Computed values

compound	symmetry	case	theory	remark	result	observed
GaAl3PSb3	Cm	-	GGA-PBEsol	-	theoretical bandgap 0.4 eV	-
Heusler AlNi2Mn	-	-	GGA-PBEsol	-	unit-cell edge length a 5.711 Å	a = 5.818 Å (powder, X-ray diffraction)
fluorite-type platinum dialuminide	-	-	optB86b-vdW	-	density of states within about 0.2 eV of the Fermi energy 0.395 states/eV per atom; mean Fermi speed 9.867 10⁵ m/s	-
β-Sn3N4	P63/m	(0001) surface, 5.2 Å film	r²SCAN	-	ionization potential 5.8 eV	Sn3N4 (Fd-3m): ionisation energy = 5.9 eV (film)
TiGeSi	F222	(110) surface, t_film = 6.4 Å	GGA-PBE	-	specific surface energy 1.5 J m⁻²	-
GeNiSi	F-43m	(110) surface, t_film = 7.9 Å	GGA-PBEsol	doubtful: it includes the strain energy of another functional's geometry	specific surface energy 1.1 J m⁻²	-
MoTi3N2	Imm2	(010) surface, t_film = 6.2 Å	r²SCAN	-	work function 3.5 eV	-
Pb4TeSSe2	I4/mmm	-	GGA-PBEsol	-	E_f -0.5 eV atom⁻¹	-
Al2PAs	R3m	-	HSEsol	-	theoretical bandgap 2.0 eV	-
CuZrSiP	P4/nmm	(100) surface, t_film = 5.3 Å	GGA-PBEsol	-	density of states within about 0.2 eV of the Fermi energy 0.642 states/eV per atom	-
SnZnTe2	R3m	sheet, 2 layers	LDA	-	m_e* 0.33 m₀	-
GeSi3	Fmm2	As-for-Ge substitution, 1-in-8 replacement	GGA-PBE	doubtful: it includes the strain energy of another functional's geometry	substitutional energy 0.3 eV	-
MoWSi4	P2	Ta-for-W substitution (site 2 of 2), 1-in-6 replacement	MACE-MPA-0 (machine-learned potential)	-	substitutional energy -0.5 eV	-
Ru2N	R-3m	(11-20) surface, t_film = 4.1 Å	GGA-PBEsol	-	work function 5.2 eV	-
InGaP2	P3m1	neutral P interstitial, 36-atom cell	GGA-PBE	doubtful: the moment doesn't fit the electron count, so bands are partly filled on this k-mesh	total magnetic moment per cell 0.749 μB; maximum local spin moment 0.123 μB	-
SnCuO2	P4mm	-	SevenNet-l3i5 (machine-learned potential)	doubtful: it includes the strain energy of another functional's geometry	E_f -0.8 eV atom⁻¹	-
fcc copper	-	(111) surface, t_film = 8.4 Å	r²SCAN	-	work function 4.8 eV	work function = 4.95 eV (fcc, (111) face)
WMoS2Te2	P-6m2	neutral Te-on-Mo antisite, 24-atom cell, from the pure elements	SevenNet-0 (machine-learned potential)	doubtful: it includes the strain energy of another functional's geometry	E_f 2.5 eV	-
α′-InAg3	Pm-3m	-	PW91	doubtful: it includes the strain energy of another functional's geometry	E_f 0.0 eV atom⁻¹	-
aluminium oxychloride	Pmmn	-	HSE06@PBE	-	theoretical smallest valence-to-conduction band gap at the same k-point 7.629 eV	-
GaInO3	R-3	(0001) surface, t_film = 18.8 Å	HSE06@PBE	-	theoretical smallest valence-to-conduction band gap at the same k-point 3.309 eV	bulk GaInO3 (β-Ga2O3 type, C2/m): band gap = 3.3 eV (approximate)
TaSiC2	P3m1	(11-20) surface, t_film = 4.8 Å	GGA-PBE	-	mean NN distance 1.895 Å; film thickness t from the outermost nuclear positions 3.357 Å; closest atom–atom distance 1.813 Å	-
PdCoFe2	P4/mmm	(110) surface, t_film = 5.7 Å	GGA-PBE	doubtful: it includes the strain energy of another functional's geometry	specific surface energy 1.9 J m⁻²	-
NbTaO5	P2/m	N-for-O substitution (next to 2 Nb), 1-in-20 replacement	GGA-PBE	-	theoretical largest spacing between adjacent energy levels near the Fermi level 0.895 eV; theoretical gap between the highest occupied and lowest unoccupied levels 0.895 eV	-
o-hafnia	Pca2_1	(100) surface, t_film = 10.5 Å	HSE06@PBE	-	ionization potential 8.3 eV	-
GaInNAs	P3m1	-	GGA-PBE	-	unit-cell edge length a 3.703 Å; c-axis length 6.637 Å; ρ 5.761 g cm⁻³; mean NN distance 2.279 Å; closest atom–atom distance 2.188 Å	-
Cd2SiGeAs4	I-4	-	GGA-PBEsol	-	polycrystalline shear wave velocity 2.404 km/s; elastic Debye temperature θ_D 275.7 K	-
HgCdSeTe	P3m1	-	Stillinger-Weber (force field)	-	cell volume per atom 31 Å3/atom	-
SnCa	Cmcm	-	LDA	doubtful	mean Fermi speed 3.830 10⁵ m/s	-
NbTaAl2Pb4O12	I4/mmm	-	GGA-PBEsol	-	E_f -2.3 eV atom⁻¹	-
HgMgZn2S2Se2	Ima2	-	GGA-PBEsol	-	E_f -0.7 eV atom⁻¹	-
MgO	F-43m	-	GGA-PBEsol	-	Hill shear modulus 45.66 GPa; isotropic Young's modulus in the Voigt–Reuss–Hill (VRH) scheme 121.5 GPa; elastic tensor component C11 145.5 GPa; elastic tensor component C12 106.5 GPa; elastic tensor component C44 79.73 GPa	MgO (Fm-3m): Young's modulus = 310 GPa (ceramic, typical value); MgO (periclase, Fm-3m): shear modulus = 129.4 GPa (298 K, Voigt-Reuss-Hill average)